| Crystal | Space group | System | Functional | Remark | Result | measured |
|---|---|---|---|---|---|---|
| LiAsSe2 | Cc | - | r2SCAN | - | net Bader charge of selenium -0.72 e | - |
| epsilon-iron(III) oxide-hydroxide | Pmn21 | transition: Néel | r2SCAN+U fit to orders, Monte Carlo | - | Néel point from a spin-model fit to magnetic orders 465 K | FeO(OH) (goethite, Pnma): Néel temperature = 400 K (approximate value) |
| KCrIr3P4 | P2 | - | r2SCAN | - | maximum atomic magnetic moment μ_max 2.32 μB; spontaneous magnetization 0.00 T; FM stabilisation energy against the most favourable competing order -74 meV per magnetic atom | - |
| K5CuSb2 | R-3m | - | r2SCAN | - | magnetic moment 0.0 Bohr magnetons per atom | - |
| triclinic NaLi5(CO3)3 | P1 | - | r2SCAN | - | high-frequency dielectric constant ε_∞ (r2SCAN) 2.32 | - |
| tetragonal BeBP2 | I-42d | - | r2SCAN | - | computed bandgap 0.0 eV | - |
| monoclinic Y2Hf5O13 | C2 | - | PBE | - | computed bandgap 4.1 eV | - |
| tetragonal Tl3PbF5 | P4/nmm | - | r2SCAN+rVV10 | - | calculated density 8.97 g/cm^3; decomposition energy (negative if stable) 14 meV/atom; E_coh 3.73 eV per atom | - |
| monoclinic Gd2Be2O5 | C2/c | - | r2SCAN | - | average volume per atom 10 Å³ per atom | - |
| orthorhombic TlBaBiSnTe5 | Cmc21 | - | r2SCAN+rVV10 | - | E_coh 3.25 eV per atom; DOS at the Fermi level 0.018 per eV per atom | - |
| Mg2NiH4 | Imm2 | - | r2SCAN | - | calculated density 2.85 g/cm^3; decomposition energy (negative if stable) 39 meV/atom; E_coh 2.75 eV per atom | Mg2NiH4 (C2/c): density = 2.72 g/cm³ |
| trigonal CoCu3Al6 | P3m1 | - | r2SCAN | - | enthalpy of formation -0.3 eV per atom | - |
| cubic Ba2MgPoO6 | Fm-3m | - | r2SCAN | - | average volume per atom 14 Å³ per atom | - |
| Cs2Li2MgCrTe4 | C2/m | - | r2SCAN | - | calculated density 4.26 g/cm^3; E_coh 2.98 eV per atom | - |
| NaAlSi2O6 jadeite | - | compare: mixture | PBEsol against the same mixture | - | PBEsol decomposition energy ΔE_decomp (compound minus competing-phase mixture) -12 meV/atom | - |
| trigonal CaMgCdAs2 | P3m1 | - | r2SCAN | - | enthalpy of formation -0.9 eV per atom | - |
| tetragonal Li4MnCu4P | P4/n | - | r2SCAN | - | average volume per atom 13 Å³ per atom | - |
| rhombohedral SbSiTe3 | R-3 | - | HSE06 | - | computed smallest direct gap 0.72 eV | band gap = 0.6 eV (powder, optical absorption edge) |
| monoclinic IrVO4 | P21 | - | r2SCAN+rVV10 | - | enthalpy of formation -1.8 eV per atom | - |
| NaPr2RuO6 | P21/c | - | r2SCAN | 4f levels left out | computed bandgap 1.5 eV | - |
| La2Co3 | Cmce | double counting: fixed, kelvin: 600 | PBEsol+DMFT at 600 K with a fixed double counting | - | proportion of states on the magnetic ions at the poorer edge of the DMFT band gap, defined as 0 if the gap is absent or set by a broad band 0.0 % | - |
| Rb2ZrBr6 | I4/m | - | r2SCAN+rVV10 | - | magnetic moment 0.0 Bohr magnetons per atom | - |
| Al2(HPO4)(H2PO4)(PO4) | P1 | - | r2SCAN | - | average volume per atom 13 Å³ per atom | - |
| triclinic cupric tungstate | - | - | r2SCAN | - | spin polarisation of the current along its most favourable direction 0.0 %; maximal altermagnetic spin-splitting energy 0.00 eV; average AM spin splitting 0.000 eV | - |
| cubic PbO (plumbous oxide) | P213 | - | r2SCAN+rVV10 | - | bulk modulus B 38 GPa | PbO (phase not stated): bulk modulus = 23.1 GPa |
| Na2Mn5As4 | R-3m | - | r2SCAN | - | calculated density 4.63 g/cm^3 | - |
| Co8Ni12Al3B6 | Fm-3m | - | PBEsol | - | average volume per atom 10 Å³ per atom | - |
| tetragonal V2OTe2 | I4/mmm | - | r2SCAN | - | maximum atomic magnetic moment μ_max 1.29 μB; spontaneous magnetization 0.00 T; magnitude of the spin polarization at the Fermi level 0.0 %; FM stabilisation energy against the most favourable competing order -57 meV per magnetic atom | - |
| 2H-caesium nickel fluoride | - | - | r2SCAN+rVV10 | - | average volume per atom 17 Å³ per atom | volume = 17.60 Å³/atom (diffraction) |
| monoclinic NaAgFeF6 | C2 | - | r2SCAN+U | - | average volume per atom 14 Å³ per atom | - |
| monoclinic AgInSn2S6 | C2/m | - | r2SCAN | - | enthalpy of formation -0.5 eV per atom | - |
| triclinic PdSiBr8 | P-1 | - | HSE06 | - | computed bandgap 1.6 eV | - |